DFT results

Bi substituting for Sn in Au2In3Sn in R3m (1 in 4) was studied in DFT (PBE), where its density of states within about 0.4 eV of the Fermi energy equals 0.358 states/eV per atom. WSiGe in Cmmm was studied in DFT (PBE), where its density of states within about 0.4 eV of the Fermi energy equals 0.190 states/eV per atom. RbCd₄As₃ in R3̄m was studied in revPBE+D3(BJ), where its density of states within about 0.4 eV of the Fermi energy equals 0.067 states/eV per atom. S substituting for N (site 1 of 2) in Hf5C2N3 in C2/m (1 in 9) was studied in DFT (PBE), where its density of states within about 0.4 eV of the Fermi energy equals 0.240 states/eV per atom. Within revTPSS, Ti₃CN₂ in P2₁/m is found to have a density of states within about 0.4 eV of the Fermi energy of 0.333 states/eV per atom. Copper-site gold (Au_{Cu}) in YCu₂Er in Fm3̄m (site fraction 1/16) was studied in DFT (PBEsol), where its density of states within about 0.4 eV of the Fermi energy equals 1.572 states/eV per atom, its spin polarization P close to the Fermi level equals -59.98 % and its maximum local spin moment equals 2.555 μB. ZrTi₂N₃ in Immm was studied in rSCAN, where its density of states within about 0.4 eV of the Fermi energy equals 0.417 states/eV per atom. Vanadium-site zirconium (Zr_{V}) (next to 6 Si, 4 Ta and 2 V) in V₂TaMoSi₄ in Pmm2 (doped with 12.5% zirconium) was studied in r2SCAN+D3(BJ)-ATM, where its density of states within about 0.4 eV of the Fermi energy equals 0.556 states/eV per atom. Within DFT-LDA, NiAsO₃ in R3m (remark: doubtful) is found to have a density of states within about 0.4 eV of the Fermi energy of 0.422 states/eV per atom. A neutral Ta-on-Nb antisite in TaNbC2 in P-6m2 (32-atom cell) was studied in DFT (PBEsol) (remark: doubtful: the k-mesh, or the interpolation on it, may be too coarse), where its density of states within about 0.4 eV of the Fermi energy equals 0.387 states/eV per atom. Within DFT (PBE), palladium-site copper (Cu_{Pd}) in pyrite-type palladium diselenide (doped with 25% copper) is found to have a density of states within about 0.4 eV of the Fermi energy of 0.571 states/eV per atom. Within DFT (r2SCAN), LaRhGe3 in I4mm is found to have a density of states within about 0.4 eV of the Fermi energy of 0.302 states/eV per atom. Measurements on Ni (Fm-3m) find an ordered moment of 0.6 μB (for Ni, reduced to saturation at 0 K). Within DFT (PBE), nickel (Ni) is found to have a density of states within about 0.4 eV of the Fermi energy of 1.470 states/eV per atom, a spin polarization P close to the Fermi level of -70.00 % and a maximum local spin moment of 0.686 μB. Within DFT (PBEsol), nitrogen-site oxygen (O_{N}) in Zr₂CN in P4/mmm (site fraction 1/8) is found to have a density of states within about 0.4 eV of the Fermi energy of 0.256 states/eV per atom. Within DFT (PBE), hafnium-site tungsten (W_{Hf}) in HfZrC in Pmn2₁ (site fraction 1/8) is found to have a density of states within about 0.4 eV of the Fermi energy of 0.589 states/eV per atom. Within DFT-LDA, Hf4ZrC5 in R-3m is found to have a density of states within about 0.4 eV of the Fermi energy of 0.155 states/eV per atom.